{"compound": "t-zirconia", "system": "-0.8% uniaxial deformation along [100]", "experimental value": "unstrained ZrO2 (P42/nmc): volume = 11.16 Å³/atom (diffraction)", "method": "DFT-PBEsol", "cell volume per atom [Å3/atom]": 11.1}
{"compound": "InGaO₃", "space_group": "#140", "system": "under 12 GPa", "experimental value": "InGaO3 (P63/mmc) at ambient pressure: volume = 11.42 Å³/atom (diffraction)", "method": "SevenNet-l3i5 (machine-learned potential)", "cell volume per atom [Å3/atom]": 10.4}
{"compound": "ordered CdS₀.₅Te₀.₅", "space_group": "#156", "system": "(0001)-plane biaxial strain: +3%", "method": "DFT-PBEsol", "cell volume per atom [Å3/atom]": 30.0}
{"compound": "AgAu4Sn", "space_group": "P-6m2", "method": "BLYP", "cell volume per atom [Å3/atom]": 20.8}
{"compound": "beta-diplatinum silicide", "system": "+3.6% uniaxial deformation along [0001]", "experimental value": "unstrained Pt2Si (I4/mmm): volume = 15.49 Å³/atom (diffraction)", "method": "r²SCAN+rVV10", "cell volume per atom [Å3/atom]": 14.7}
{"compound": "Ca₂SnPI₃", "space_group": "#123", "method": "MS2", "cell volume per atom [Å3/atom]": 33.8}
{"compound": "Pb₅SnS₄Se₂", "space_group": "#12", "system": "+1.5% uniaxial deformation along [010]", "method": "DFT-PBE", "cell volume per atom [Å3/atom]": 27.9}
{"compound": "Ag₂CuIn", "space_group": "#156", "system": "under 5 GPa", "method": "DFT (LDA)", "cell volume per atom [Å3/atom]": 15.8}
{"compound": "BaSrGa8", "space_group": "C2/m", "method": "RPBE", "cell volume per atom [Å3/atom]": 23.8}
{"compound": "Ta₂W₃CN₄", "space_group": "#38", "method": "PET-OMat-S (machine-learned potential)", "cell volume per atom [Å3/atom]": 10.7}
{"compound": "MnRhB₂P₂", "space_group": "#6", "method": "DFT-PBEsol", "cell volume per atom [Å3/atom]": 11.0}
{"compound": "ordered InP₀.₆₂₅As₀.₃₇₅", "space_group": "#6", "system": "+0.8% uniaxial deformation along [100]", "method": "PET-OMAD-S (machine-learned potential)", "cell volume per atom [Å3/atom]": 26.5}
{"compound": "tantalum disilicide", "space_group": "#225", "experimental value": "TaSi2 (P6422): volume = 14.47 Å³/atom (diffraction)", "method": "DFT-PBE", "cell volume per atom [Å3/atom]": 18.6}
{"compound": "SnSi2CGe2", "space_group": "Imm2", "system": "+1% biaxial strain in the (001) plane", "method": "DFT-PBEsol", "cell volume per atom [Å3/atom]": 19.2}
{"compound": "ordered Sn₀.₅Si₀.₅C", "space_group": "#156", "system": "(0001)-plane biaxial strain: -1.5%", "method": "MACE-MPA-0 (machine-learned potential)", "cell volume per atom [Å3/atom]": 13.3}
{"compound": "HfZrAs₂P₂", "space_group": "#6", "system": "-1.2% uniaxial deformation along [100]", "method": "DFT-PBE", "cell volume per atom [Å3/atom]": 17.8}
{"compound": "BiAlO3", "space_group": "I4/mcm", "method": "SevenNet-l3i5 (machine-learned potential)", "cell volume per atom [Å3/atom]": 11.0}
{"compound": "WN", "space_group": "P63mc", "system": "-3.6% biaxial strain in the (0001) plane", "experimental value": "unstrained WN (P-6m2): volume = 10.23 Å³/atom (diffraction)", "method": "PET-MAD-S 1.6 (machine-learned potential)", "cell volume per atom [Å3/atom]": 11.3}
{"compound": "Ru₂CoNiSi₈", "space_group": "#8", "system": "-2% uniaxial deformation along [001]", "method": "DFT-r2SCAN", "cell volume per atom [Å3/atom]": 13.5}
{"compound": "Pr2Co15Al2", "space_group": "R-3m", "method": "DFT-PBE", "cell volume per atom [Å3/atom]": 13.3}
{"compound": "InI3O9", "space_group": "P63", "experimental value": "volume = 15.97 Å³/atom (293 K, diffraction)", "method": "DFT-PBE", "cell volume per atom [Å3/atom]": 17.1}
{"compound": "Ag₄PdCuSn₂", "space_group": "#6", "method": "DFT-PBEsol", "cell volume per atom [Å3/atom]": 17.0}
{"compound": "TaNb₃Si₃Ge", "space_group": "#6", "system": "+2.4% uniaxial deformation along [001]", "method": "DFT-r2SCAN", "cell volume per atom [Å3/atom]": 16.4}
{"compound": "Cd₃ZnTe₂Se₂", "space_group": "#35", "system": "+1.5% uniaxial deformation along [010]", "method": "Stillinger-Weber (force field)", "cell volume per atom [Å3/atom]": 29.5}